Calculated properties

Formula & Space group & Case & Functional & Remark & Result & observed \\
\hline
ordered Ge0.25Si0.75 & P21/m & at 1.5 gigapascals & Tersoff (force field) & - & volume per atom 20.3 Å³/atom & - \\
alpha-Zr & - & - & DFT-PBEsol & without LO-TO splitting & highest optical phonon frequency at Γ 161 1/cm & - \\
Pt3PdGeSi3 & Pm & (010) biaxial strain, ε = +0.5% & DFT-PBEsol & - & density of states within about 0.2 eV of the Fermi energy 0.244 states/eV per atom; E_strain 0.447 meV/atom; average in-plane stress (tensile positive) 1.041 GPa & - \\
CdZnSSe & P3m1 & (0001) biaxial strain, ε = +0.5% & DFT-PBEsol & - & volume per atom 24.2 Å³/atom & - \\
BiSbTe3 & R3m & - & PBE+D3(BJ) & - & formation energy from the elements -0.18 eV/atom & - \\
In6GaN2As5 & R3m & - & PBE+D4 & - & formation energy from the elements 0.01 eV/atom & - \\
paraelectric LiNbO3 & - & - & DFT-PBE & doubtful: it includes the strain energy of another functional's geometry & formation energy from the elements -2.53 eV/atom & LiNbO3 (R3c): formation enthalpy -1338 kJ/mol \\
ordered Cd0.875Zn0.125Se & P3m1 & - & PW91 & doubtful: it includes the strain energy of another functional's geometry & formation energy from the elements -0.62 eV/atom & - \\
Ga3Al2Sb3Bi2 & R3m & (0001) biaxial strain, ε = -2% & DFT-PBEsol & - & strain perpendicular to the (0001) plane 1.067 % & - \\
HfZrSe4 & I-4m2 & - & DFT-PBEsol & - & volume per atom 25.3 Å³/atom & - \\
CuAu-I-type PtMn & - & under +4.5% shear between [100] and [001] & DFT (r2SCAN) & - & density of states within about 0.4 eV of the Fermi energy 0.358 states/eV per atom; largest atomic spin magnetic moment 3.993 μB & unstrained PtMn (P4/mmm): ordered moment 4.3 μB (powder, for Mn, 295 K, neutron diffraction) \\
WC-type ZrTe & - & - & DFT-PBE & doubtful & density of states within about 0.2 eV of the Fermi energy 0.164 states/eV per atom & - \\
AgCuMn2As2 & Pm & +1.5% uniaxial strain along [100] & DFT-PBE & - & density of states within about 0.4 eV of the Fermi energy 0.450 states/eV per atom; largest atomic spin magnetic moment 3.451 μB; E_strain 0.659 meV/atom; uniaxial stress (+ tensile, − compressive) 1.091 GPa & - \\
HgZnSSe & R3m & (0001) biaxial strain, ε = +2% & Stillinger-Weber (force field) & - & min. optical phonon freq. at Γ (imag. as negative) 74.76 1/cm & - \\
Ta2O5 & C2/m & - & LAK & - & theoretical smallest direct gap 3.982 eV & Ta2O5 (Amm2): band gap 4.0 eV (powder, diffuse reflectance) \\
Hf2ZrS6 & Immm & - & DFT-PBE & - & mass per unit volume 5.856 g/cm^3; mean nearest-neighbour distance 2.691 angstrom; cell parameter a 4.412 angstrom; unit cell dimension b 6.232 angstrom; lattice parameter c 13.21 angstrom; ⟨d⟩ from the S site to its 4 NNs 2.699 angstrom & - \\
clinopyroxene MgGeO3 & C2/c & +3.6% uniaxial strain along [001] & DFT-PBEsol & - & mh* (harmonic average over directions) 2.071 m₀; E_strain 8.509 meV/atom; uniaxial stress (+ tensile, − compressive) 7.269 GPa & - \\
LaY2LuO6 & P3m1 & - & MACE-MPA-0 (machine-learned potential) & - & formation energy from the elements -3.63 eV/atom & - \\
La2YAl3O9 & P-3m1 & - & DFT-PBE & - & effective mass of electrons 0.55 m₀ & - \\
W2PtSi3 & Cm & - & DFT (r2SCAN) & - & ⟨d⟩ from the Pt site to its 10 NNs 2.746 angstrom & - \\
Ru & Fm-3m & - & DFT-PBE & - & volume per atom 13.8 Å³/atom & Ru (P63/mmc): volume 13.55 Å³/atom (diffraction) \\
PtPdSi & F-43m & uniaxial strain ∥ [001]: +1.5% & DFT-PBE & without LO-TO splitting & highest optical phonon frequency at Γ 319 1/cm & - \\
Bi2O3 & P-4b2 & - & DFT-PBEsol & - & formation energy from the elements -0.97 eV/atom & Bi2O3 (P21/c): formation enthalpy -573.9 kJ/mol, or -1.19 eV/atom \\
MoP & P-6m2 & - & AM05 & - & volume per atom 14.1 Å³/atom & volume 14.35 Å³/atom (diffraction) \\
SnGeO4 & Cmmm & - & DFT (LDA) & - & theoretical energy gap 0.87 eV & - \\
HfZr2NbO8 & Pmm2 & +3% uniaxial strain along [100], other dimensions held & DFT-PBE & doubtful & density of states within about 0.4 eV of the Fermi energy 0.254 states/eV per atom & - \\
BiMn2SbO6 & Cmcm & - & DFT (r2SCAN) & - & magnetic moment 0.00 μB/atom & - \\
ZnSiN2 & R3m & - & SevenNet-0 (machine-learned potential) & - & shear modulus (VRH average) 77.25 GPa; Young's modulus E in the Hill approximation 202.3 GPa; elastic stiffness constant C11 293.9 GPa; elastic stiffness constant C12 115.4 GPa; elastic stiffness constant C13 104.8 GPa; elastic stiffness constant C33 360.2 GPa & - \\
Ti6AlSiC4 & P-6m2 & - & DFT-PBE & - & cell parameter a 3.078 angstrom; lattice parameter c 18.17 angstrom; mass per unit volume 4.348 g/cm^3; mean nearest-neighbour distance 2.221 angstrom; shortest C nearest-neighbour distance 2.078 angstrom; maximum distance from C to its first-shell neighbors 2.203 angstrom & Ti3Si0.5Al0.5C2 (alloy, P63/mmc): density 4.35 g/cm³ (polycrystal, 298 K) \\
alpha-GeTe & R3m & +0.8% biaxial strain in the (11-20) plane & DFT (r2SCAN) & - & E_strain 0.642 meV/atom; average in-plane stress (tensile positive) 0.566 GPa & - \\
GaAl2N3 & Cm & under biaxial strain of +3.6% in the (001) plane, other dimensions fixed & DFT-PBE & - & mh* (harmonic average over directions) 0.598 m₀; E_strain 36.72 meV/atom; average in-plane stress (tensile positive) 13.77 GPa & - \\
tetradymite-type Sb2SeTe2 & - & (0001) biaxial strain, ε = +0.8% & PET-OMAD-S+D3(BJ) (machine-learned potential) & without LO-TO splitting & highest optical phonon frequency at Γ 173 1/cm & unstrained Sb2SeTe2 (rhombohedral tetradymite-type, R-3m): highest zone-centre phonon 168 cm⁻¹ (300 K, polarised micro-Raman) \\